| crystal | space group | system | method | remark | result | observed |
|---|---|---|---|---|---|---|
| orthorhombic BaPbSn₂O₆ (barium lead tin oxide) | Amm2, no. 38 | - | PBEsol | - | average electron effective mass 0.23 mₑ | - |
| trigonal Sb₄SeS | P3m1, no. 156 | - | LDA (VWN) | doubtful | DOS near EF (about ±0.4 eV) 0.467 states/eV per atom | - |
| tetragonal intermetallic ScNbSn₄ | I422, no. 97 | +1.5% biaxial strain in the (110) plane | MACE-MPA-0 (machine-learned potential) | - | total energy per atom referenced to zero strain 3.323 meV per atom; mean in-plane stress (negative in compression) 1.462 GPa | - |
| WMoO6 | P4mm | -0.8% biaxial strain in the (001) plane | PBEsol | without LO-TO splitting | highest optical phonon frequency at Γ 1036 cm^-1 | - |
| monoclinic intermetallic Cu₂NiSn | Pm, no. 6 | - | PBE | - | V/N 14.3 A^3/atom | Cu2NiSn (Fm-3m): volume 13.26 Å³/atom (diffraction) |
| AlZrTaC3 | C2/m | - | r²SCAN | - | DOS near EF (about ±0.4 eV) 0.174 states/eV per atom | - |
| Ruddlesden-Popper Ba₂PbO₄ | I4/mmm, no. 139 | - | PBEsol | - | calculated smallest direct gap 1.744 eV | - |
| Ga₆TeS₂Se₃ | - | 2D form | PBE | - | calculated bandgap 1.95 eV | - |